| compound | symmetry | case | theory | result | measured |
|---|---|---|---|---|---|
| HgPtAs | P4/nmm | at 1.5 GPa | PBE | lattice constant a 3.891 Å; c-axis length 7.603 Å; mass density 13.58 g/cm^3; mean nearest-neighbor separation 2.555 Å; average Pt-site bond length (first coordination sphere) 2.457 Å | - |
| Ba2LaSbO6 | No. 148 | - | PBE | lattice constant a 6.185 Å; c-axis length 14.95 Å; mass density 6.348 g/cm^3; mean nearest-neighbor separation 2.212 Å; d_min(Ba–first shell) 2.771 Å; longest Ba bond length in the first coordination shell 2.771 Å | - |
| Ag2PNS4 | No. 8 | +1.6% biaxial strain in the (001) plane | PBE+D3(BJ) | lattice constant a 9.506 Å; unit-cell parameter b 3.543 Å; c-axis length 8.966 Å; mass density 4.290 g/cm^3; mean nearest-neighbor separation 2.026 Å; d_min(N–first shell) 1.640 Å | - |
| breithauptite (NiSb) | P63/mmc | +2% biaxial strain in the (0001) plane | PBEsol | lattice constant a 3.992 Å; c-axis length 4.989 Å; mass density 8.705 g/cm^3; mean nearest-neighbor separation 2.558 Å; d_min(Ni–first shell) 2.495 Å; longest Ni bond length in the first coordination shell 2.620 Å | unstrained NiSb (NiAs type, P63/mmc): a = 3.942, c = 5.155 Å; unstrained NiSb (breithauptite, P63/mmc): density 8.639 g/cm³ (X-ray density) |
| TiMnSi2 | No. 31 | - | PBEsol | lattice constant a 3.766 Å; unit-cell parameter b 5.780 Å; c-axis length 4.743 Å; mass density 5.113 g/cm^3; mean nearest-neighbor separation 2.404 Å | - |
| In6Se7 | No. 11 | - | PBEsol | lattice constant a 9.395 Å; unit-cell parameter b 4.065 Å; c-axis length 17.47 Å; mass density 6.287 g/cm^3; mean nearest-neighbor separation 2.718 Å; ∠(a, c) of the conventional cell 100.6 degrees | a = 9.433, b = 4.068 Å (300 K, powder X-ray diffraction, on the paper's own axes) |
| Au2PdIn3Sn6 | No. 8 | +1.5% biaxial strain in the (100) plane | PBEsol | lattice constant a 23.14 Å; unit-cell parameter b 4.411 Å; c-axis length 5.892 Å; mass density 8.597 g/cm^3; mean nearest-neighbor separation 2.813 Å; d_min(Au–first shell) 2.809 Å | - |
| AgCuO | Cmme | -1% uniaxial strain along [001] | PBEsol | lattice constant a 5.941 Å; mass density 7.110 g/cm^3; mean nearest-neighbor separation 1.908 Å; d_min(Cu–first shell) 1.810 Å; longest Cu bond length in the first coordination shell 1.810 Å; ⟨ε_⊥⟩ 0.333 % | - |
| Cd5HgSe6 | No. 164 | at 2 GPa | PBEsol | lattice constant a 3.940 Å; c-axis length 19.43 Å; mass density 7.861 g/cm^3; mean nearest-neighbor separation 2.788 Å; d_min(Se–first shell) 2.782 Å; longest Se bond length in the first coordination shell 2.822 Å | - |
| Na5LiF6 | C2/m | -1% uniaxial strain along [100] | PBE | lattice constant a 16.75 Å; unit-cell parameter b 3.263 Å; c-axis length 5.650 Å; mass density 2.688 g/cm^3; mean nearest-neighbor separation 2.254 Å; d_min(F–first shell) 2.176 Å | - |
| ErCoGe | No. 62 | - | PBE | lattice constant a 6.834 Å; unit-cell parameter b 4.214 Å; c-axis length 7.136 Å | - |
| ZrTiN2 | No. 166 | -3.6% biaxial strain in the (0001) plane | PBE | lattice constant a 3.027 Å; c-axis length 15.76 Å; mass density 6.658 g/cm^3; mean nearest-neighbor separation 2.155 Å; d_min(Zr–first shell) 2.254 Å; longest Zr bond length in the first coordination shell 2.254 Å | - |
| WMoCo6 | No. 187 | at 15 GPa | PBE | lattice constant a 5.018 Å; c-axis length 4.022 Å; mass density 11.99 g/cm^3; mean nearest-neighbor separation 2.452 Å; d_min(W–first shell) 2.506 Å; longest W bond length in the first coordination shell 2.509 Å | - |
| HfNb5N6 | C2/m | -1.5% uniaxial strain along [100] | PBE | lattice constant a 15.99 Å; unit-cell parameter b 3.132 Å; c-axis length 5.539 Å; mass density 9.188 g/cm^3; mean nearest-neighbor separation 2.192 Å; d_min(Hf–first shell) 2.168 Å | - |
| MgSn2GeO4 | Cm | - | rev-vdW-DF2 | lattice constant a 4.824 Å; unit-cell parameter b 4.491 Å; c-axis length 11.44 Å; mass density 5.416 g/cm^3; mean nearest-neighbor separation 2.027 Å; ∠(a, c) of the conventional cell 99.90 degrees | - |
| Ga3AlN4 | No. 6 | - | PBEsol | lattice constant a 5.144 Å; unit-cell parameter b 3.166 Å; c-axis length 5.480 Å; mass density 5.436 g/cm^3; mean nearest-neighbor separation 1.919 Å; ∠(a, c) of the conventional cell 90.04 degrees | - |